Simulation summary

Calculations on Ge5Si2C [Cmm2] (external pressure of 16 GPa) with LDA yield an electronic density of states near the Fermi level (within about 0.2 eV) of 0.040 states/eV per atom.
Calculations on RhZnF6 [R-3] (+2.4% biaxial strain in (0001), no Poisson relaxation) with HSE06 yield a magnetic moment per atom of 0.12 Bohr magnetons per atom.
Calculations on CuAuPtTi [I-4m2] with EAM (force field) yield a C44 of 64.75 GPa, a Poisson's ratio (Hill) of 0.385, a longitudinal acoustic velocity (polycrystalline average) of 4.038 km s⁻¹, a polycrystalline shear wave velocity of 1.746 km s⁻¹ and a Debye characteristic temperature from elastic data of 237.6 K.
Calculations on BeTe [P-3m1] with rev-vdW-DF2 yield a calculated band-gap energy of 1.92 eV. As measured, BeTe (F-43m) has a band gap of 2.8 eV (indirect).
With r²SCAN, we obtain for Mo3Ge2Sn [P3m1] a density ρ of 7.226 g/cm3, a mean nearest-neighbour (NN) spacing of 2.603 angstrom, an a-axis lattice constant of 4.174 angstrom, a lattice constant c of 16.81 angstrom and a ⟨d⟩ from the Mo site to its 4 NNs of 2.615 angstrom.
With AM05, we obtain for SnBa3S4 [Pmm2] (external pressure of 8 GPa) a volume of 25.6 Å³/atom.
Calculations on ZnCd2S3 [P3m1] with r²SCAN yield a calculated band-gap energy of 1.69 eV.
With HSE06, we obtain for NbTi4ZrN6 [P3m1] a volume of 9.9 Å³/atom.
Calculations on MgGeN2 [R-3m] with PBEsol+D3(BJ) yield a calculated minimum direct band gap of 2.783 eV. When MgGeN2 (Pna21) is measured, the band gap is 4.28 eV (film, optical transmittance).
Calculations on GaS [Pnnm] with PBEsol yield a volume of 19.9 Å³/atom. Experimentally, GaS (P63/mmc) has a volume of 21.57 Å³/atom (diffraction).
With r2SCAN+D3(BJ)-ATM, we obtain for Ca3AsF3 [P21/m] (remark: doubtful) a hole eff. mass (directional harmonic avg.) of 0.847 m0.
Calculations on Ga3AlN3As [Cm] with N12 yield a formation energy of -0.33 eV atom⁻¹.
With HSE06, we obtain for TaTiGe2 [Pmmm] an electronic density of states near the Fermi level (within about 0.2 eV) of 0.414 states/eV per atom and an average v_F of 6.260 10⁵ m/s.
With PBEsol, we obtain for TaPb2O4 [I4/mmm] (external pressure of 2 GPa) an electronic density of states near the Fermi level (within about 0.2 eV) of 0.370 states/eV per atom.
Calculations on Nb7Mo [I4/mmm] with PBEsol yield a lowest q = 0 optical phonon frequency ν_opt (minus sign if imaginary) of 112.0 cm-1.
Calculations on GaMg7 [P-6m2] with PBEsol yield a volume of 21.4 Å³/atom.
With PBEsol, we obtain for SnGaInZnN4 [Pm] (remark: without LO-TO splitting) a highest optical phonon frequency at Γ of 655 cm-1.
Calculations on Ag4NaBr5 [I4/mmm] with PET-OMat-S (machine-learned potential) yield a formation energy of -0.68 eV atom⁻¹.
With PBEsol0, we obtain for Ge2SSe3 [C2] a calculated minimum direct band gap of 3.615 eV.
Calculations on AgBa2TlI6 [R3] with PET-MAD-S 1.6 (machine-learned potential) yield a volume of 46.4 Å³/atom.
Calculations on ScGe [Pnma] with HISS yield a calculated band-gap energy of 0.00 eV.
With mBEEF, we obtain for AgRhWV [Pmmm] a formation energy of 0.18 eV atom⁻¹.
With HSEsol+SOC, we obtain for ZrHfY4N6 [C2/m] ((001) plane strained biaxially by -2.4%) a calculated band-gap energy of 0.00 eV.
Calculations on ZnMgS2 [P3m1] (+3% [1-100] uniaxial strain) with r²SCAN yield an avg. transverse strain ε_T of -0.926 %.
Calculations on Pd2Ta [Cmcm] ((001) plane strained biaxially by +1.6%) with MACE-MPA-0 (machine-learned potential) (remark: doubtful) yield a volume of 16.5 Å³/atom. When unstrained Pd2Ta (Immm) is measured, the volume is 15.36 Å³/atom (diffraction).
With r²SCAN, we obtain for NiCo2Mo3 [P-6m2] (in the Mo3Ru2Ni lattice) a mean nearest-neighbour (NN) spacing of 2.675 angstrom and a ⟨d⟩ from the Co site to its 12 NNs of 2.715 angstrom.
With PET-OMAD-S (machine-learned potential), we obtain for Zr5Sc [P-62m] a volume of 22.5 Å³/atom.
Calculations on Mo5FeGe2 [P-4m2] with HSE06 yield a calculated band-gap energy of 0.00 eV.
Calculations on BeKSb [P63/mmc] with WC yield a volume of 27.0 Å³/atom.
With SG4, we obtain for Ba4NaB3N6 [Im-3m] a volume of 17.2 Å³/atom. Measurements on Ba4NaB3N6 (Im-3m) find a volume of 17.72 Å³/atom (diffraction).
Calculations on BiAgCaBa [F-43m] with PBEsol yield a longitudinal acoustic velocity (polycrystalline average) of 2.969 km s⁻¹, a polycrystalline shear wave velocity of 1.588 km s⁻¹ and a Debye characteristic temperature from elastic data of 167.8 K.
With TM, we obtain for Zn2TlKF6 [Fm-3m] a volume of 13.7 Å³/atom.